With PBEsol, we obtain for the (11-20) surface of delafossite PdCoO2 (R-3m) (5.7 Å film) a workfunction of 4.74 eV. In experiments on PdCoO2 (R-3m), the work function is 7.8 eV (single crystal, (0001) face, scanning tunnelling microscopy).

Calculations on the (10-10) face of Ni2In3 (P-3m1) (7.5 Å slab) with r2SCAN yield a workfunction of 4.38 eV.

With r2SCAN, we obtain for the (100) face of LiFeAs (P4/nmm) (7.6 Å slab) (remark: doubtful) a workfunction of 4.19 eV.

With PBE, we obtain for the (001) surface of Co3Cu2 (C2/m) (3.9 Å film) a workfunction of 4.06 eV.

Calculations on the (001) face of HgSb4 (P21/c) (19.1 Å slab) with PBEsol yield a workfunction of 4.40 eV.

With r2SCAN, we obtain for the (100) face of WMo2 (Fmmm) (6.3 Å slab) a workfunction of 3.93 eV.

With PBEsol, we obtain for the (110) face of Fe3Sn (Fm-3m) (8.4 Å slab) a workfunction of 4.60 eV.

Calculations on a (110)-oriented slab of PdNi3 (≈8-Å-thick layer, film plane {111} in the underlying cubic frame) with r2SCAN yield a workfunction of 4.85 eV.

With PBEsol, we obtain for the (100) face of CoB (Pnma) (10.2 Å slab) a workfunction of 4.42 eV.

Calculations on the (100) face of Sc4AlN5 (C2/m) (9.1 Å slab) with PBE yield a workfunction of 3.37 eV.

Calculations on the (11-20) face of Ti2AlN MAX phase (6.0 Å slab) with PBE yield a workfunction of 3.32 eV.

With r2SCAN, we obtain for the (100) face of Si4C (I-4m2) (7.0 Å slab) (remark: doubtful: the cells may differ in a second way, such as a distortion that only some of them made, so their differences needn't come from the stated change) a workfunction of 4.86 eV.

Calculations on an ultrathin sheet of TiSTe (P3m1) (3 ML) with r2SCAN yield a workfunction of 5.18 eV.

With PBE, we obtain for the (11-20) face of TlBiTe2 (R-3m) (6.7 Å slab) a workfunction of 4.27 eV.

Calculations on the (010) face of Ni2GeSi (Pmc21) (5.7 Å slab) with PBEsol yield a workfunction of 4.24 eV.

Calculations on the (100) surface of NiZnAl4 (I422) (15.1 Å film) with r2SCAN yield a workfunction of 4.36 eV.

Calculations on a vanadium-for-Hf substitution in a sheet of HfSTe (biaxial strain ε∥ = +2%, V doping level 8.33%) with PBE yield a workfunction of 5.07 eV.

Calculations on the (11-20) face of Si2CGe (R3m) (5.0 Å slab) with PBEsol yield a workfunction of 4.88 eV.

Calculations on the (11-20) face of WMoN (R3m) (7.2 Å slab) with LDA yield a workfunction of 4.56 eV.

With PBE, we obtain for a (010)-oriented slab of FeNiB2 (roughly 9 angstroms thick, using the ordered phase's crystallographic axes, outermost iron atoms replaced by palladium) a workfunction of 5.11 eV.

Calculations on a (111)-oriented slab of NbZn3 (about 9 Å thick, with silver in place of the outermost zinc) with LDA yield a workfunction of 4.61 eV.

Calculations on an ultrathin sheet of CuSnO2 (P4mm) (2 ML) with PBE+U (remark: doubtful) yield a workfunction of 5.22 eV.

With PBE, we obtain for the (11-20) face of TiCrC2 (R-3m) (5.9 Å slab) (remark: doubtful) a workfunction of 4.20 eV.

Calculations on an ultrathin sheet of HfSnSe4 (P2/m) (2 ML) with RPBE yield a workfunction of 5.68 eV.

With LDA, we obtain for an ultrathin sheet of NbS2 (P63/mmc) (1 layer thick) a workfunction of 6.34 eV.

With r2SCAN, we obtain for the (110) face of white tin (Sn) (10.5 Å slab) a workfunction of 4.34 eV. Experiment gives Sn (A5, I41/amd) a work function of 4.31 eV (photoelectric).

With PBE, we obtain for the (11-20) face of NbW2CN2 (P-6m2) (5.8 Å slab) a workfunction of 4.48 eV.

With PBEsol+D3, we obtain for an ultrathin sheet of SnSTe (P3m1) (1 layer thick) (remark: doubtful) a workfunction of 5.61 eV.

With r2SCAN, we obtain for the (100) face of FePdSi2 (P21) (13.9 Å slab) (remark: doubtful) a workfunction of 4.48 eV.

With LDA, we obtain for the (100) face of RuCuAl4 (I422) (12.0 Å slab) a workfunction of 4.13 eV.

With PW91, we obtain for the (110) face of Nb2RhGa (Pmmm) (4.6 Å slab) a workfunction of 4.63 eV.

Calculations on a (010)-oriented slab of AuSe (thickness: approx. 8 Å) with LDA yield a workfunction of 5.24 eV.